Simulation summary

cubic CaSi2 [P4332, no. 212]
functional: PBEsol
remark: without LO-TO splitting
highest zone-center phonon: 459 cm-1
experiment: CaSi2 (layered Zintl phase, R-3m): highest zone-centre phonon = 415 cm⁻¹ (powder, Raman spectroscopy)

Cl [P21/c], at 1.5 GPa
functional: BEEF-vdW
remark: doubtful: it relaxed to a cell whose proportions differ from the given one's by over 8%; without LO-TO splitting
highest zone-center phonon: 478 cm-1
experiment: Cl (Cmce) at ambient pressure: highest zone-centre phonon = 539 cm⁻¹ (Raman spectroscopy)

wurtzite MgSe [P63mc, no. 186], -1.2% biaxial strain parallel to (10-10)
functional: PBEsol
remark: without LO-TO splitting
highest zone-center phonon: 291 cm-1

rhombohedral VMoO2 [R-3m, no. 166]
functional: PBEsol
remark: without LO-TO splitting
highest zone-center phonon: 625 cm-1

chalcopyrite ZnGeP2 [I-42d, no. 122]
functional: vdW-DF2
remark: without LO-TO splitting
highest zone-center phonon: 340 cm-1
experiment: highest zone-centre phonon = 399 cm⁻¹ (optical phonon spectroscopy)

rhombohedral BaTiO3, -0.8% biaxial strain parallel to (11-20)
functional: PBEsol
remark: without LO-TO splitting
highest zone-center phonon: 509 cm-1
experiment: unstrained BaTiO3 (R3m): highest zone-centre phonon = 522 cm⁻¹ (single crystal, Raman scattering)

orthorhombic NbW3 [Immm, no. 71], 2 GPa
functional: HSE06
remark: without LO-TO splitting
highest zone-center phonon: 273 cm-1

tetragonal Mg5S4Te [I-4m2, no. 119], (001) plane strained biaxially by +2%, remaining dimensions unchanged
functional: r2SCAN+D3(BJ)-ATM
remark: without LO-TO splitting
highest zone-center phonon: 375 cm-1

orthorhombic Pt2NiZn [Cmmm, no. 65]
functional: PBEsol
remark: without LO-TO splitting
highest zone-center phonon: 244 cm-1

BeZnS2 [P-4m2]
functional: PBEsol
remark: without LO-TO splitting
highest zone-center phonon: 568 cm-1

Cu2CdGeS4 [I-4], on the lattice of Cu2ZnGeS4
functional: PET-OMat-S (machine-learned potential)
remark: without LO-TO splitting
highest zone-center phonon: 369 cm-1
experiment: unstrained Cu2CdGeS4 (Pmn21): highest zone-centre phonon = 388 cm⁻¹ (powder, 295 K, micro-Raman)

tetragonal Y3Sc2Al2N7 [I4/mmm, no. 139]
functional: SevenNet-l3i5 (machine-learned potential)
remark: without LO-TO splitting
highest zone-center phonon: 801 cm-1

tetragonal RuPt [P4/mmm, no. 123]
functional: r2SCAN
remark: without LO-TO splitting
highest zone-center phonon: 206 cm-1

trigonal MgCdSTe [P3m1, no. 156], -0.5% uniaxial strain parallel to [0001]
functional: optPBE-vdW
remark: without LO-TO splitting
highest zone-center phonon: 337 cm-1

GaAlP2 [R-3m], +3% biaxial strain in the (0001) plane
functional: GFN1-xTB (tight binding)
remark: without LO-TO splitting
highest zone-center phonon: 405 cm-1

trigonal BaCaAg2As2 [P-3m1, no. 164], +2% biaxial strain parallel to (11-20)
functional: PBEsol
remark: doubtful: differences from other cells or methods may come from unequal k-meshes, smearings or other settings; without LO-TO splitting
highest zone-center phonon: 191 cm-1

cubic MgYAgCu [F-43m, no. 216]
functional: PET-OMat-S (machine-learned potential)
remark: without LO-TO splitting
highest zone-center phonon: 206 cm-1

trigonal MgCd4Hg3Se8 [P3m1, no. 156]
functional: r2SCAN
remark: without LO-TO splitting
highest zone-center phonon: 292 cm-1

orthorhombic Au5Al [Cmmm, no. 65]
functional: PBEsol
remark: without LO-TO splitting
highest zone-center phonon: 197 cm-1

hexagonal MoN2 [P-6m2, no. 187], 10 GPa
functional: PBEsol
remark: without LO-TO splitting
highest zone-center phonon: 1153 cm-1

CoPd7 [Fm-3m]
functional: r2SCAN
remark: without LO-TO splitting
highest zone-center phonon: 239 cm-1

rhombohedral Pb2Sn2SeTe3 [R3m, no. 160], (0001) plane strained biaxially by +1%, remaining dimensions unchanged
functional: HSE06
remark: without LO-TO splitting
highest zone-center phonon: 139 cm-1

tetragonal Ba2RuRhPb2 [P-4m2, no. 115]
functional: HSE06
remark: without LO-TO splitting
highest zone-center phonon: 173 cm-1

orthorhombic CoNiCu [Imm2, no. 44]
functional: r2SCAN
remark: without LO-TO splitting
highest zone-center phonon: 265 cm-1

rhombohedral H3OBr [R3m, no. 160]
functional: LDA
remark: doubtful: it relaxed to a cell whose proportions differ from the given one's by over 8%; without LO-TO splitting
highest zone-center phonon: 2870 cm-1

orthorhombic Mg2PtPd [Cmmm, no. 65]
functional: HSE06
remark: without LO-TO splitting
highest zone-center phonon: 317 cm-1

orthorhombic InGaP2 [Cmmm, no. 65], 6 GPa
functional: N12
remark: without LO-TO splitting
highest zone-center phonon: 422 cm-1
experiment: InGaP2 (alloy, F-43m) at ambient pressure: highest zone-centre phonon = 372 cm⁻¹ (infrared transmission)

tetragonal Fe3CoSn8 [P422, no. 89]
functional: r2SCAN
remark: without LO-TO splitting
highest zone-center phonon: 209 cm-1

In2AlP2Sb [Cm]
functional: PET-OMat-S (machine-learned potential)
remark: without LO-TO splitting
highest zone-center phonon: 400 cm-1

monoclinic P2Se [P21/m, no. 11], +1.5% biaxial strain parallel to (001)
functional: PET-MAD-S 1.6+D3(BJ) (machine-learned potential)
remark: without LO-TO splitting
highest zone-center phonon: 417 cm-1

rhombohedral In2Al3N5 [R3m, no. 160], 5 GPa
functional: r2SCAN
remark: without LO-TO splitting
highest zone-center phonon: 874 cm-1

tetragonal CaCo2Si2 [I4/mmm, no. 139]
functional: PET-MAD-S 1.6 (machine-learned potential)
remark: without LO-TO splitting
highest zone-center phonon: 391 cm-1